(110)-oriented RuGe surface [Pm3̄m], film thickness 6.4 Å by rev-vdW-DF2 -> calculated band gap 0.00 eV; vs experiment: bulk RuGe (B20 cubic, P213): band gap = 0.15 eV (ceramic, electrical resistivity)
(100)-oriented Ti₂CaSrO₆ surface [I4̄2m], film thickness 10.8 Å by GGA-PBE -> ionization energy 6.38 eV
(001)-oriented rock-salt scandium phosphide surface, film thickness 15.9 Å by MACE-MPA-0 (machine-learned potential) -> surface energy 0.86 J/m²
InAlNa₂Si₄O₁₂ [C2] by GGA-PBE -> bulk modulus 105 GPa
Ge₂Si [I4̄m2], point defect Sn_Ge (next to 4 Ge), 1-in-20 replacement by r²SCAN -> substitution energy 0.34 eV
Ga2AlAs3 [Imm2], (100) surface, 10.0 Å film by r²SCAN -> electron affinity 4.21 eV
(010)-oriented monoclinic zirconia surface, film thickness 7.9 Å by HSE06@PBE -> calculated smallest direct gap 3.575 eV; vs experiment: bulk ZrO2 (monoclinic, P21/c): smallest direct gap = 5.3 eV (electron energy loss spectroscopy)
ordered FeSi₀.₇₅Ge₀.₂₅ [R3], neutral point defect Si_Fe (next to 6 Fe, 1 Ge and 6 Si), 32-atom host supercell by r²SCAN -> mean outward shift of the defect site's first shell of neighbours 0.019 Å, largest shift of a host atom 0.196 Å
1T-tin disulfide, 2D slab, 3-layer slab by vdW-DF-cx -> calculated smallest direct gap 1.689 eV; vs experiment: bulk SnS2 (P-3m1): smallest direct gap = 2.88 eV (optical measurement)
(100)-oriented WTiO₅ surface [Pmn2₁], film thickness 3.8 Å by r²SCAN -> surface energy 0.55 J/m²
SnSi7 [P-43m], B substituting for Si (next to 4 Si), 1 in 28 by PW91 (remark: doubtful: it includes the strain energy of another functional's geometry) -> substitution energy 0.75 eV
alpha-PbF2 [Pnma], (010) surface, 5.8 Å film by LAK (remark: doubtful: it includes the strain energy of another functional's geometry) -> surface energy 0.48 J/m²
rhombohedral Bi [R-3m], (11-20) surface, 4.6 Å film by GGA-PBE -> density of states within about 0.2 eV of the Fermi level 0.341 states/eV per atom
α-tin monoxide [P4/nmm], point defect N_O, 6.25% N-doped, under +1.2% (001) epitaxial strain by LDA -> density of states within about 0.4 eV of the Fermi level 0.114 states/eV per atom
Sn [Cmce] by LDA -> density of states within about 0.4 eV of the Fermi level 0.568 states/eV per atom
lead bromide (PbBr₂), point defect Sb_Pb in a sheet, dopant: Sb, 11.1% by GGA-PBE -> work function 4.41 eV